Computed values

Rh1 Tb1 Tl1 [P-62m, hexagonal] by r2SCAN (remark: 4f levels left out) => calculated bandgap 0.00 eV
demicheleite-(I) (bismuth sulfoiodide) by DD-RSH-CAM with spin-orbit coupling => calculated bandgap 1.90 eV; vs measured: band gap = 1.59 eV
B6 O13 Zn4 [I-43m, cubic] by HSE06 => calculated bandgap 5.48 eV; vs measured: band gap = 5.8 eV
PtO2 [P63mc] by HSE06 => calculated bandgap 3.09 eV; vs measured: PtO2 (P-3m1): band gap = 1.8 eV (nanostructure, quoted from Jin et al.)
geikielite (magnesium titanate) [R-3, rhombohedral] by DD-r²SCANH => calculated bandgap 6.19 eV; vs measured: band gap = 3.7 eV (geikielite)
I3 In1 Pb1 [Cmcm, orthorhombic] by HSE06 => calculated bandgap 2.54 eV
Hf2CS MAX phase [P63/mmc] by r²SCAN+rVV10 => calculated bandgap 0.00 eV
Ag1 Ba1 H5 Na2 [I4/mcm, tetragonal] by r2SCAN => calculated bandgap 2.40 eV